Calculated properties

Within r2SCAN, Hf3AlO (space group Cmcm) is found to have a density of 11.71 g/cm³, an energy above competing phases of 47 meV/atom, a cohesive energy of 6.47 eV/atom and a states at Fermi level of 0.48 per eV per atom.
Within r²SCAN+rVV10, KTlO2 (space group R-3m) is found to have a formation energy of -1.25 eV/atom.
Within QSGW with the vertex, InSb3S6 (space group P21/m) is found to have a band gap by QSGW with the vertex of 1.37 eV and a least direct gap by QSGW with the vertex of 1.37 eV.
Within r2SCAN, Sc2Mg3Ni2 (space group Cmmm) is found to have a net magnetic moment of 0.00 μB/atom.
Within r2SCAN, a (111) slab of A15 Nb3Au is found to have a surface energy of 2.27 J/m2.
BiInS3 (space group P21/m) was studied in AMSET without the carriers' screening of phonons (r²SCAN's bands fitted to HSE06's, with spin-orbit coupling), where its mobility of electrons at 900 K by AMSET equals 8 cm²/(V s), its peak power factor with electrons at 900 K by AMSET equals 2.9 μW/(cm K²), its Seebeck coefficient with 10¹⁹ electrons per cm³ at 900 K by AMSET equals -348 μV/K, its peak figure of merit with electrons at 900 K for an assumed lattice equals 0.23, its mobility of electrons at 900 K by AMSET along the second-best axis equals 7 cm²/(V s) and its rate at which polar phonons scatter electrons in the pure crystal at 900 K equals 324.5 per ps.
When K3Nb8O21 (P63/mcm) is measured, the volume is 13.67 Å³/atom (diffraction). K3Nb8O21 (space group P63/mcm) was studied in r2SCAN, where its volume equals 13.7 Å³/atom.
Within r2SCAN, MgZnS2 (space group P-4m2) is found to have a lattice thermal conductivity in its best direction at 300 K by the Boltzmann equation in r2SCAN of 18.90 W/(m K).
HgZn3Te4 (space group Pmn21) was studied in r2SCAN, where its density equals 6.25 g/cm³, its energy above competing phases equals 10 meV/atom and its cohesive energy equals 2.21 eV/atom.
In the lab, ZnGeP2 (I-42d) shows a thermal conductivity of 35 W/(m K) (single crystal, in the basal plane). Within HSE06+D3, chalcopyrite ZnGeP2 (space group I-42d) (temperature: 300) is found to have a lattice thermal conductivity in its best direction at 300 K by the Boltzmann equation in HSE06 of 48.74 W/(m K), a mean lattice thermal conductivity with one isotope of each element at 300 K by the Boltzmann equation in HSE06 of 53.71 W/(m K), a share of the heat-carrying phonons' scattering that is by four-phonon collisions at 300 K by the Boltzmann equation in HSE06 of 9.7 %, a free path beyond which half of the heat is carried at 300 K by the Boltzmann equation in HSE06 of 577.6 nm, a lattice thermal conductivity along a at 300 K by the Boltzmann equation in HSE06 of 48.74 W/(m K) and a lattice thermal conductivity along b at 300 K by the Boltzmann equation in HSE06 of 48.74 W/(m K).
Mg3HgS4 (space group P-43m) was studied in HSE06, where its calculated band gap equals 2.99 eV.
Within r²SCAN+rVV10, La2GaTe (space group Cmcm) is found to have a bulk modulus of 57 GPa.
Within HSE06, Cs6Ni5F16 (space group Cmce) is found to have a calculated band gap of 6.20 eV.
Within r2SCAN, K3Nb(O2)4 (space group I-42m) is found to have a density of 3.12 g/cm³, an energy above competing phases of 96 meV/atom and a cohesive energy of 4.18 eV/atom.
Within Boltzmann equation in r²SCAN+U, NiCrO4·H2O (space group C2/c) is found to have a share of the lattice thermal conductivity that is tunnelling between modes at 300 K by the Boltzmann equation in r2SCAN+U of 11.12 % and a mean width of the phonons, as a share of their frequency, in r2SCAN+U at 300 K of 2.8 %.
Within r2SCAN, pyrochlore Y2Ti2O7 (gap: HSE06, wavelength: 589, thickness: 500) is found to have a calculated Kane energy of the transition across the least direct gap of 1.81 eV.